Simulation summary

LaPb₃ (Pm3̄m), keeping the LaSn₃ lattice
functional: PET-OMat-S (machine-learned potential)
longitudinal wave speed cL in a polycrystal: 3.171 km/s
vt (polycrystal): 1.668 km/s
θD from the mean sound velocity: 183.0 K

perovskite-type Mn₄C (Pm3̄m)
functional: PET-OMat-S (machine-learned potential)
longitudinal wave speed cL in a polycrystal: 7.329 km/s
vt (polycrystal): 4.069 km/s
θD from the mean sound velocity: 610.8 K

InPt (Pm3̄m)
functional: PET-OMat-S (machine-learned potential)
longitudinal wave speed cL in a polycrystal: 3.446 km/s
vt (polycrystal): 1.371 km/s
θD from the mean sound velocity: 175.6 K

Cr₃InN (Pm3̄m)
functional: MACE-MPA-0 (machine-learned potential)
longitudinal wave speed cL in a polycrystal: 5.206 km/s
vt (polycrystal): 2.933 km/s
θD from the mean sound velocity: 422.8 K

Mn₃Pt (Pm3̄m)
functional: MACE-MPA-0 (machine-learned potential)
remark: not the ground state
longitudinal wave speed cL in a polycrystal: 4.647 km/s
vt (polycrystal): 2.686 km/s
θD from the mean sound velocity: 373.1 K

Al3PAs2 (Imm2)
functional: PBEsol+D3(BJ)
longitudinal wave speed cL in a polycrystal: 6.348 km/s
vt (polycrystal): 3.520 km/s
θD from the mean sound velocity: 417.8 K

B1 titanium monocarbide
functional: PET-OMAD-S (machine-learned potential)
longitudinal wave speed cL in a polycrystal: 9.839 km/s
vt (polycrystal): 5.593 km/s
θD from the mean sound velocity: 862.4 K
measured: longitudinal speed of sound 10.09 km/s (ceramic, 96% dense, pulse-echo ultrasonic), transverse speed of sound 6.1 km/s (ceramic, 96% dense, pulse-echo ultrasonic), Debye temperature 845 K (calorimetric, per gram-atom basis, average or preferred value, low-temperature heat capacity)

NaCl-type tin(II) sulfide
functional: LDA
longitudinal wave speed cL in a polycrystal: 4.599 km/s
vt (polycrystal): 2.596 km/s
θD from the mean sound velocity: 301.1 K
measured: SnS (Pnma): longitudinal speed of sound 3715 m/s (ultrasonic pulse echo), transverse speed of sound 1701 m/s (ultrasonic pulse echo); SnS (phase not stated): Debye temperature 270 K (80 K)

cubic Laves phase CaPd₂
functional: PET-OMat-S (machine-learned potential)
longitudinal wave speed cL in a polycrystal: 4.363 km/s
vt (polycrystal): 2.221 km/s
θD from the mean sound velocity: 276.1 K

rocksalt hafnium mononitride (Fm3̄m), keeping the ScN lattice
functional: PET-MAD-S 1.6 (machine-learned potential)
longitudinal wave speed cL in a polycrystal: 5.673 km/s
vt (polycrystal): 3.128 km/s
θD from the mean sound velocity: 463.5 K
measured: unstrained HfN (Fm-3m): Debye temperature 421 K (calorimetric)

In₃P₂As (Imm2)
functional: r2SCAN
longitudinal wave speed cL in a polycrystal: 4.641 km/s
vt (polycrystal): 2.558 km/s
θD from the mean sound velocity: 284.3 K

Fe₃GaC (Pm3̄m)
functional: PET-OMat-S (machine-learned potential)
longitudinal wave speed cL in a polycrystal: 6.705 km/s
vt (polycrystal): 3.840 km/s
θD from the mean sound velocity: 580.9 K

rock-salt SrO (Fm-3m)
functional: PET-MAD-S 1.6+D3(BJ) (machine-learned potential)
longitudinal wave speed cL in a polycrystal: 5.877 km/s
vt (polycrystal): 3.477 km/s
θD from the mean sound velocity: 445.9 K
measured: longitudinal speed of sound 5.77 km/s (rock salt, polycrystal), transverse speed of sound 3.49 km/s (240 K, Hill average of single-crystal elastic constants), Debye temperature 438.5 K (rock salt, 296 K, from elastic constants, Hill average of single-crystal elastic constants, ultrasonic pulse)

L12 Pd₃Pt
functional: SevenNet-l3i5 (machine-learned potential)
longitudinal wave speed cL in a polycrystal: 4.380 km/s
vt (polycrystal): 2.031 km/s
θD from the mean sound velocity: 273.4 K

MgIn3 (I4/mmm)
functional: PBE
longitudinal wave speed cL in a polycrystal: 2.803 km/s
vt (polycrystal): 1.126 km/s
θD from the mean sound velocity: 129.1 K

PdAl₂ (Fm3̄m)
functional: PET-OMAD-S (machine-learned potential)
longitudinal wave speed cL in a polycrystal: 5.897 km/s
vt (polycrystal): 2.925 km/s
θD from the mean sound velocity: 379.9 K

zincblende mercuric sulfide
functional: revPBE
longitudinal wave speed cL in a polycrystal: 3.071 km/s
vt (polycrystal): 1.493 km/s
θD from the mean sound velocity: 164.9 K
measured: HgS (cinnabar, P3121): longitudinal speed of sound 2.4 km/s, transverse speed of sound 1.27 km/s; HgS (phase not stated): Debye temperature 152 K (calorimetric, extrapolated to 0 K)

Ti3Ga (I4/mmm)
functional: PBEsol
longitudinal wave speed cL in a polycrystal: 6.215 km/s
vt (polycrystal): 3.465 km/s
θD from the mean sound velocity: 457.7 K
measured: Ti3Ga (P63/mmc): Debye temperature 430 K (polycrystal, calorimetric, specific heat)

Cu3Au-type Pt₃Mn
functional: CHGNet 0.3.0 (machine-learned potential)
longitudinal wave speed cL in a polycrystal: 3.224 km/s
vt (polycrystal): 1.119 km/s
θD from the mean sound velocity: 152.8 K

double perovskite LiBa2ReO6 (Fm-3m)
functional: MACE-MPA-0 (machine-learned potential)
longitudinal wave speed cL in a polycrystal: 4.373 km/s
vt (polycrystal): 2.346 km/s
θD from the mean sound velocity: 323.8 K

titanium (Ti) (Fm3̄m)
functional: EAM (force field)
longitudinal wave speed cL in a polycrystal: 5.699 km/s
vt (polycrystal): 2.771 km/s
θD from the mean sound velocity: 354.2 K
measured: Ti (P63/mmc): longitudinal speed of sound 5.99 km/s (298 K), transverse speed of sound 3125 m/s (298 K), Debye temperature 430 K (approximate)

Lu₄PN₃ (Pm3̄m)
functional: PET-MAD-S 1.6 (machine-learned potential)
longitudinal wave speed cL in a polycrystal: 5.435 km/s
vt (polycrystal): 3.479 km/s
θD from the mean sound velocity: 458.7 K

B2 AlRh
functional: MACE-MPA-0 (machine-learned potential)
longitudinal wave speed cL in a polycrystal: 6.548 km/s
vt (polycrystal): 3.606 km/s
θD from the mean sound velocity: 502.4 K

iridium monosilicide (IrSi) (Pm3̄m)
functional: SevenNet-0 (machine-learned potential)
remark: doubtful: the cell is unstable against strain in DFT
longitudinal wave speed cL in a polycrystal: 4.938 km/s
vt (polycrystal): 1.489 km/s
θD from the mean sound velocity: 212.6 K

alpha′-Ag₃In
functional: PET-OMAD-S (machine-learned potential)
longitudinal wave speed cL in a polycrystal: 3.448 km/s
vt (polycrystal): 1.431 km/s
θD from the mean sound velocity: 184.8 K

B20 cobalt monosilicide (P2₁3)
functional: AM05
longitudinal wave speed cL in a polycrystal: 7.945 km/s
vt (polycrystal): 4.468 km/s
θD from the mean sound velocity: 675.3 K
measured: Debye temperature 625 K (single crystal, from elastic constants, from measured low-temperature elastic constants)

lanthanum monosulphide (LaS) (Fm3̄m), keeping the LaSe lattice
functional: MACE-MPA-0 (machine-learned potential)
longitudinal wave speed cL in a polycrystal: 4.110 km/s
vt (polycrystal): 2.366 km/s
θD from the mean sound velocity: 256.4 K
measured: unstrained LaS (NaCl type, Fm-3m): Debye temperature 276 K (calorimetric, from specific heat at helium temperatures)

ScTiIr₄ (F4̄3m)
functional: PET-MAD-S 1.6 (machine-learned potential)
longitudinal wave speed cL in a polycrystal: 4.993 km/s
vt (polycrystal): 2.520 km/s
θD from the mean sound velocity: 332.4 K

NbN (P63mc)
functional: r2SCAN
longitudinal wave speed cL in a polycrystal: 6.761 km/s
vt (polycrystal): 2.791 km/s
θD from the mean sound velocity: 398.6 K
measured: NbN (hexagonal epsilon-NbN, P63/mmc): longitudinal speed of sound 8.77 km/s (ceramic, 300 K, ultrasonic interferometry), transverse speed of sound 4.91 km/s (ceramic, 300 K, ultrasonic interferometry), Debye temperature 738 K (ceramic, 300 K, from elastic constants, ultrasonic interferometry)

cubic SrTiO3 (Pm-3m)
functional: PET-MAD-S 1.6 (machine-learned potential)
longitudinal wave speed cL in a polycrystal: 8.017 km/s
vt (polycrystal): 4.738 km/s
θD from the mean sound velocity: 684.1 K
measured: longitudinal speed of sound 8.03 km/s (perovskite structure, polycrystal), transverse speed of sound 4.778 km/s (perovskite, 298 K, Hill average of single-crystal elastic constants, ultrasonic pulse), Debye temperature 689.6 K (perovskite, cubic, 298 K, from elastic constants, Hill average of single-crystal constants, ultrasonic pulse)

Al3BP2As2 (Pmm2)
functional: LDA
longitudinal wave speed cL in a polycrystal: 6.994 km/s
vt (polycrystal): 4.005 km/s
θD from the mean sound velocity: 498.6 K

niobium(IV) carbide (NbC) (Fm3̄m), keeping the HfC lattice
functional: PET-MAD-S 1.6 (machine-learned potential)
longitudinal wave speed cL in a polycrystal: 7.779 km/s
vt (polycrystal): 4.462 km/s
θD from the mean sound velocity: 635.8 K
measured: unstrained NbC (NaCl type, Fm-3m): Debye temperature 637 K (298 K, diffraction, X-ray Debye-Waller factors)